Simulation summary

PET-OMAD-S (machine-learned potential) gives Cd3ZnSe4 [P3m1] a formation enthalpy of -0.57 eV atom⁻¹.
r2SCAN+rVV10 predicts that Al4TeSe2S [P3] (remark: doubtful: it includes the strain energy of another functional's geometry) has an energy relative to the P3m1 ordering of -30.36 meV per atom.
rSCAN gives magnesium cadmium zinc oxide (Mg₂CdZn₃O₆) [P3m1, trigonal] (+2% equibiaxial strain in (112̄0)) a calculated lowest direct bandgap of 1.495 eV.
DFT (PBE) predicts that KNaGeAs₂ [Ima2, orthorhombic] has a mean atomic volume of 29.3 Å³/atom.
DFT (PBE) gives indium aluminum oxide (InAlO₃) [Cm, monoclinic] (same cell size and shape as ScAlO₃) a mean nearest-neighbour distance of 1.885 Å and an avg. 1NN shell distance (In site) of 2.094 Å.
DFT (PBE) gives titanium ruthenium oxide (TiRu₃O₈) [P2/m, monoclinic] a calculated band-gap energy of 0.00 eV.
DFT (PBEsol) predicts that TiMoGeSi₃ [Amm2, orthorhombic] has a formation enthalpy of -0.48 eV atom⁻¹.
PET-OMat-S (machine-learned potential) gives 21R-SiC [R3m, rhombohedral] (+1.6% equibiaxial strain in (0001)) an E_strained − E_unstrained of 9.103 meV per atom and a mean in-plane stress σ∥ (positive = tensile) of 8.424 GPa.
rev-vdW-DF2 predicts that WSSe [R3m, rhombohedral] has a mean atomic volume of 19.5 Å³/atom.
DFT (PBEsol) gives silver tungsten oxide (AgW₂O₆) [Fm3̄m, cubic] a mean atomic volume of 12.7 Å³/atom.
DFT (PBE) predicts that GeSi₇C₈ [P3m1, trigonal] has a static relative permittivity of 10.6.
Measurements on NiTa2O6 (P42/mnm) find an ordered moment of 1.93 μB (for Ni, at 2 K, by neutron diffraction, on a powder). PBEsol+U predicts that trirutile-type NiTa₂O₆ (ferromagnetically ordered) has a largest atomic spin magnetic moment of 1.714 μB.
r2SCAN meta-GGA gives BiCrO₂F₂ [C2/c, monoclinic] a largest atomic spin magnetic moment of 2.830 μB.
PET-MAD-S 1.6 (machine-learned potential) predicts that indium yttrium aluminum nitride (InY₃Al₂N₆) [Cm, monoclinic] has an isotropic shear modulus μ (Hill approximation) of 58.27 GPa, a Young's modulus (Voigt–Reuss–Hill average) of 150.6 GPa, a polycrystalline Poisson's ratio ν (Hill average) of 0.293, an aggregate compressional wave velocity VP of 6.354 km/s, a vt (polycrystal) of 3.440 km/s and a θD^el of 467.6 K.
DFT (PBEsol) gives sodium copper oxide (Na₃CuO₃) [P4₂/mnm, tetragonal] (-0.75% equibiaxial strain in (110)) a lattice constant a of 9.150 Å, a lattice parameter c of 4.402 Å, a ρ of 3.254 g/cm3, a mean nearest-neighbour distance of 2.011 Å, a shortest center-to-vertex distance in the Cu coordination polyhedron of 1.821 Å and a largest Cu–ligand distance in the first coordination shell of 1.874 Å.
DFT (PBEsol) predicts that lithium aluminum sulfide (LiAlS₂) [R3m, rhombohedral] (same cell size and shape as LiAlSe₂) has a wavenumber of the lowest-lying optical phonon at the Brillouin zone centre (negative if imaginary) of 98.00 cm^-1.
DFT (PBE) gives InAl₂AsSb₂ [Cm, monoclinic] a mean atomic volume of 29.8 Å³/atom.
PW91 predicts that Na₂H₂SbI [Pm, monoclinic] (remark: doubtful: it includes the strain energy of another functional's geometry) has a formation enthalpy of -0.42 eV atom⁻¹.
DFT-LDA gives Mo2SSe3 [P3m1] a mean atomic volume of 18.7 Å³/atom.
rVV10 predicts that SnGeTe₄ [P3̄m1, trigonal] (remark: doubtful) has a DOS near EF (about ±0.2 eV) of 0.774 states/eV per atom.
TPSS predicts that scandium zirconium hafnium oxide (Sc₂ZrHfO₇) [Cmc2₁, orthorhombic] has a mh* (harmonic average over directions) of 1.492 m₀.
DFT (PBEsol) gives gallium aluminum phosphide (GaAlP₂) [P2/m, monoclinic] a mean atomic volume of 20.6 Å³/atom.
PBE+U gives Fe3CoZr2O8 [C2/c] a formation enthalpy of -2.46 eV atom⁻¹.
PBE+D3(BJ) gives Cd₂BeS₂Se [P3m1, trigonal] a CBM effective mass of 0.15 m₀.